Computed values

r2SCAN gives PtCdF₆ (R3̄) a theoretical density of 6.343 g/cc, a mean NN distance of 1.979 Å, a unit-cell parameter c of 14.67 Å and a mean bond length between the Cd site and its 6 nearest neighbours of 2.231 Å. In experiments on it, the density is 6.28 g/cm³ (LiSbF6 type, powder) and c = 14.603 Å (single crystal, X-ray diffraction).
r2SCAN gives ordered Si₀.₈₇₅Sn₀.₁₂₅ (I4̄2m) a theoretical density of 3.025 g/cc, a mean NN distance of 2.382 Å, a unit-cell edge length a of 5.577 Å, a unit-cell parameter c of 11.13 Å and a mean bond length between the Sn site and its 4 nearest neighbours of 2.560 Å.
r2SCAN gives Mo2RhNi (I4/mmm) a theoretical density of 10.68 g/cc, a mean NN distance of 2.648 Å, a unit-cell edge length a of 3.745 Å, a unit-cell parameter c of 7.841 Å and a mean bond length between the Rh site and its 12 nearest neighbours of 2.690 Å.
r2SCAN gives Ga₃AgSr₂ (Pmm2) a theoretical density of 5.236 g/cc, a mean NN distance of 2.827 Å, a unit-cell edge length a of 4.372 Å, a cell length b of 4.561 Å, a unit-cell parameter c of 7.831 Å and a mean bond length between the Ag site and its 3 nearest neighbours of 2.622 Å.